Simulation summary

Calculations on UCo2Pt2Sn (Imm2) (1 + 1 superlattice) with GGA-PBEsol (remark: doubtful) yield an average DOS within approximately ±0.4 eV of the Fermi level of 1.344 states/eV per atom, a spin polarization P close to the Fermi level of 47.37 % and a max. atomic spin moment m_s of 1.254 μ_B.

With vdW-DF-cx, we obtain for LaIrAs (I41md) an average DOS within approximately ±0.4 eV of the Fermi level of 0.616 states/eV per atom.

Calculations on Ti2Co4IrPt (P4/mmm) (1 + 1 superlattice) with WC yield an average DOS within approximately ±0.4 eV of the Fermi level of 1.076 states/eV per atom.

With r²SCAN, we obtain for CuNiZn2Ge (P2/m) (1 + 1 superlattice) an average DOS within approximately ±0.4 eV of the Fermi level of 0.267 states/eV per atom.

With r²SCAN, we obtain for LaYOs4 (Pmma) (2 + 2 superlattice) an average DOS within approximately ±0.4 eV of the Fermi level of 0.973 states/eV per atom, a Hill-averaged shear modulus G_H of 21.26 GPa, an isotropic Young's modulus in the Voigt–Reuss–Hill (VRH) scheme of 61.57 GPa, a Voigt-Reuss-Hill Poisson ratio ν_VRH of 0.448, a longitudinal wave velocity of the polycrystalline aggregate of 3.913 km s⁻¹ and a S-wave velocity of the polycrystalline material of 1.203 km s⁻¹.

Calculations on Ta2Pd (I4/mcm) with GGA-PBEsol yield an average DOS within approximately ±0.4 eV of the Fermi level of 0.865 states/eV per atom.

Calculations on CsKGa2Pb2 (P4mm) with AM05 yield an average DOS within approximately ±0.4 eV of the Fermi level of 0.324 states/eV per atom.

Calculations on SrEu2Bi2 (P-3m1) with GGA-PBEsol yield an average DOS within approximately ±0.4 eV of the Fermi level of 3.174 states/eV per atom, a spin polarization P close to the Fermi level of 98.20 % and a max. atomic spin moment m_s of 6.632 μ_B.

With GGA-PBEsol, we obtain for Co (Fm-3m) an average DOS within approximately ±0.4 eV of the Fermi level of 1.136 states/eV per atom, a spin polarization P close to the Fermi level of -62.59 %, a max. atomic spin moment m_s of 1.630 μ_B, a magnetocrystalline anisotropy per atom (positive favours an easy axis over an easy plane) of 0.000 meV atom⁻¹, a magnetocrystalline anisotropy energy per unit volume (positive values favor an easy axis) of 0.000 MJ/m³ and an orbital magnetic moment of the most magnetic element of 0.068 μ_B. In experiments on Co (Fm-3m), the magnetic anisotropy constant is -0.12 MJ/m³ (fcc). In experiments on Co (cubic close-packed (fcc), nanocrystalline, Fm-3m), the ordered moment is 1.8 μB (film, 21.6 nm, for Co, 300 K, SQUID magnetometry).

Calculations on TiVN2 (R-3m) (1 + 1 superlattice) with LAK yield an average DOS within approximately ±0.4 eV of the Fermi level of 0.589 states/eV per atom.

With GGA-PBEsol, we obtain for V2CSn MAX phase an average DOS within approximately ±0.4 eV of the Fermi level of 0.778 states/eV per atom.

Calculations on Ca2Pt2Zn (Immm) with r²SCAN+SOC yield an average DOS within approximately ±0.4 eV of the Fermi level of 0.365 states/eV per atom.

With WC, we obtain for Zr2WSiGe (Pmc21) (2 + 2 superlattice) an average DOS within approximately ±0.4 eV of the Fermi level of 0.368 states/eV per atom.

Calculations on HfMn2P2 (I4/mmm) with LDA yield an average DOS within approximately ±0.4 eV of the Fermi level of 0.724 states/eV per atom.

Calculations on TiNb (Pmmn) with r²SCAN yield an average DOS within approximately ±0.4 eV of the Fermi level of 1.579 states/eV per atom.

Calculations on Fe2CoPdNi4 (P4/mmm) (1 + 1 superlattice) with MS1 yield an average DOS within approximately ±0.4 eV of the Fermi level of 0.490 states/eV per atom, a spin polarization P close to the Fermi level of -41.99 % and a max. atomic spin moment m_s of 3.131 μ_B.

Calculations on InSn (P4/mmm) (3 + 3 superlattice) with LDA yield an average DOS within approximately ±0.4 eV of the Fermi level of 0.483 states/eV per atom.

Calculations on MgAu2Al (P63/mmc) with WC yield an average DOS within approximately ±0.4 eV of the Fermi level of 0.218 states/eV per atom.

Calculations on Ag2ZnCdInGa (Pm) (2 + 2 superlattice) with GGA-PBEsol (remark: doubtful: the cells may differ in a second way, such as a distortion that only some of them made, so their differences needn't come from the stated change) yield an average DOS within approximately ±0.4 eV of the Fermi level of 0.252 states/eV per atom.

Calculations on AuAlZn (P4/nmm) (1 + 1 superlattice) with HSEsol yield an average DOS within approximately ±0.4 eV of the Fermi level of 0.296 states/eV per atom.

With WC, we obtain for TaRuGe (Pnma) an average DOS within approximately ±0.4 eV of the Fermi level of 0.612 states/eV per atom.

With GGA-PBEsol, we obtain for Fe4Ni2AlGa (P-4m2) (1 + 1 superlattice) an average DOS within approximately ±0.4 eV of the Fermi level of 0.701 states/eV per atom, a spin polarization P close to the Fermi level of -27.44 %, a max. atomic spin moment m_s of 2.589 μ_B, a magnetocrystalline anisotropy per atom (positive favours an easy axis over an easy plane) of 0.000 meV atom⁻¹, a magnetocrystalline anisotropy energy per unit volume (positive values favor an easy axis) of 0.003 MJ/m³ and an orbital magnetic moment of the most magnetic element of 0.041 μ_B.

With TPSS, we obtain for HfZrCu2Sn4 (P4mm) an average DOS within approximately ±0.4 eV of the Fermi level of 0.427 states/eV per atom.

Calculations on Ta2Nb2C3 (R3m) (4 + 4 superlattice) with HSE yield an average DOS within approximately ±0.4 eV of the Fermi level of 0.211 states/eV per atom.

Calculations on SmSc2Pd3 (P4/mmm) with PBEsol+SOC yield an average DOS within approximately ±0.4 eV of the Fermi level of 1.669 states/eV per atom, a max. atomic spin moment m_s of 5.448 μ_B and a maximum on-site orbital magnetic moment (absolute value) of 1.797 μ_B.

Calculations on TaNbWAl (P4/mmm) (2 + 2 superlattice) with MS-B86bl yield an average DOS within approximately ±0.4 eV of the Fermi level of 0.646 states/eV per atom.

Calculations on MgAuB4 (P6/mmm) (1 + 1 superlattice) with WC yield an average DOS within approximately ±0.4 eV of the Fermi level of 0.281 states/eV per atom.

With MS1, we obtain for HfTiAs (Cmm2) (2 + 2 superlattice) an average DOS within approximately ±0.4 eV of the Fermi level of 0.639 states/eV per atom.

Calculations on Mg2YSi2 (I4/mmm) with HSE yield an average DOS within approximately ±0.4 eV of the Fermi level of 0.354 states/eV per atom.

With r²SCAN, we obtain for ScNiAl2 (Cmcm) an average DOS within approximately ±0.4 eV of the Fermi level of 0.406 states/eV per atom.

Calculations on Pt2Ag5Au5 (Pmmm) (1 + 1 superlattice) with vdW-DF3-opt1 yield an average DOS within approximately ±0.4 eV of the Fermi level of 0.375 states/eV per atom.

Calculations on WO2 (Pnma) with r²SCAN yield an average DOS within approximately ±0.4 eV of the Fermi level of 0.209 states/eV per atom.